* CuGaC in F-43m, #216: PET-OMAD-S (machine-learned potential) (remark: without LO-TO splitting) maximum zone-center phonon frequency (no LO-TO splitting) 271 cm-1
* TaWN2 in Pmm2, #25, +3% biaxial strain in (100), no Poisson relaxation: DFT (PBE) average nearest-neighbor distance 2.253 Å, minimum first-shell distance around W 2.248 Å, longest center-to-vertex distance in the W coordination polyhedron 2.259 Å
* CsYCdSe3 in Cmcm: DFT (PBEsol) calculated energy gap 2.07 eV [expt.: optical gap 2.54 eV (for light along the 11.1 Å axis, at an unstated temperature, by optical absorption, on a single crystal)]
* Ga2PAs in P3m1, #156: r2SCAN meta-GGA Debye temperature Θ_D from the average sound velocity 394.6 K